Computed values

According to WC, Cd3Se2Te (space group P63mc) (remark: doubtful: it includes the strain energy of another functional's geometry) has a formation energy from the elements of -0.5 eV per atom. At the rev-vdW-DF2 level, CrFeI₄ (space group Cm) shows a formation energy from the elements of -0.4 eV per atom. According to GGA-PBEsol, BaPbSn2O6 (space group Cm) (remark: doubtful: it relaxed to a cell whose proportions differ from the given one's by over 8%) has a formation energy from the elements of -1.9 eV per atom. According to LDA, layered perovskite Sr₂MoO₄ (remark: doubtful: it includes the strain energy of another functional's geometry) has a formation energy from the elements of -2.9 eV per atom. At the GGA-PBE level, In₂AlP₃ (space group P-3m1) (remark: doubtful: it includes the strain energy of another functional's geometry) shows a formation energy from the elements of -0.1 eV per atom. According to GGA-PBE, Hf₆BSn₂ (space group P-62m) has a formation energy from the elements of -0.4 eV per atom. At the GGA-PBE level, MgInB₂C₂ (space group Pmm2) (remark: doubtful: it includes the strain energy of another functional's geometry) shows a formation energy from the elements of 0.3 eV per atom. According to PET-OMAD-S (machine-learned potential), CdSiN₂ (space group P3m1) has a formation energy from the elements of -0.2 eV per atom. At the r²SCAN level, WSnTe₄ (space group P3m1) (remark: doubtful: it includes the strain energy of another functional's geometry) shows a formation energy from the elements of 0.1 eV per atom. At the GGA-PBEsol level, WTeO₆ (space group P4cc) shows a formation energy from the elements of -1.5 eV per atom. According to LDA, HfGeSi2O8 (space group P3m1) has a formation energy from the elements of -2.7 eV per atom. According to GGA-PBEsol, SrPbBiTaO₆ (space group Amm2) (Amm2 ordering, 100% unlike pairs) has a formation energy from the elements of -2.1 eV per atom. According to r²SCAN, Ba₂PbSnO₆ (space group Fm-3m) has a formation energy from the elements of -2.2 eV per atom. At the BLYP level, Cu₂GaN₂I (space group I-4m2) shows a formation energy from the elements of 0.3 eV per atom. According to GGA-PBEsol, ordered PdSi₀.₂₅Ge₀.₇₅ (space group Pm) has a formation energy from the elements of -0.5 eV per atom. At the GGA-PBE level, Co₃NiSi₄ (space group R3) (remark: doubtful: it includes the strain energy of another functional's geometry) shows a formation energy from the elements of -0.5 eV per atom. According to GGA-PBE, Rb₂AuInBr₆ (space group Fm-3m) has a formation energy from the elements of -1.1 eV per atom. According to LDA, Sc7InN8 (space group Cmmm) has a formation energy from the elements of -2.0 eV per atom. At the PBE+D3(BJ) level, greenockite (CdS) shows a formation energy from the elements of -0.7 eV per atom. When CdS (P63mc) is measured, the formation enthalpy is -0.7478 eV/atom (wurtzite, 298 K). According to LAK, Sr2FeTaO6 (space group P4/mmm) (remark: doubtful: it includes the strain energy of another functional's geometry) has a formation energy from the elements of -3.0 eV per atom. According to BLYP+D4, SiO₂ (space group P1) has a formation energy from the elements of -2.9 eV per atom. When SiO2 (P3121) is measured, the formation enthalpy is -910.9 kJ/mol (298 K, Kubaschewski thermochemical tables). According to MACE-MPA-0+D3(BJ) (machine-learned potential), ScGaO₃ (space group P6₃/mmc) has a formation energy from the elements of -2.9 eV per atom. At the SevenNet-l3i5 (machine-learned potential) level, ordered SnWS₃.₅Se₀.₅ (space group Pm) (remark: doubtful: it includes the strain energy of another functional's geometry) shows a formation energy from the elements of -0.2 eV per atom. According to rev-vdW-DF2, NbSeTe (space group P-6m2) has a formation energy from the elements of -0.6 eV per atom. According to r2SCAN+rVV10, NbCo₂Pt (space group P4/mmm) has a formation energy from the elements of -0.3 eV per atom. At the GGA-PBEsol level, KBiHf₂O₆ (space group P4/mmm) shows a formation energy from the elements of -2.7 eV per atom. At the GGA-PBEsol level, TiTa (space group Cmmm) shows a formation energy from the elements of 0.1 eV per atom. At the LAK level, ordered Ge₀.₆₂₅Si₀.₃₇₅ (space group P3m1) (remark: doubtful: it includes the strain energy of another functional's geometry) shows a formation energy from the elements of 0.0 eV per atom. At the GGA-PBEsol level, AsNbO₄ (space group Cmmm) shows a formation energy from the elements of -2.0 eV per atom. According to SevenNet-0+D3(BJ) (machine-learned potential), AgBF₄ (space group Cmcm) has a formation energy from the elements of -2.2 eV per atom. At the PBE+D3(BJ) level, BiSbSe2Te (space group P2/m) shows a formation energy from the elements of -0.3 eV per atom. At the r²SCAN level, Tl₂ZnTiS₄ (space group C2/m) shows a formation energy from the elements of -0.9 eV per atom.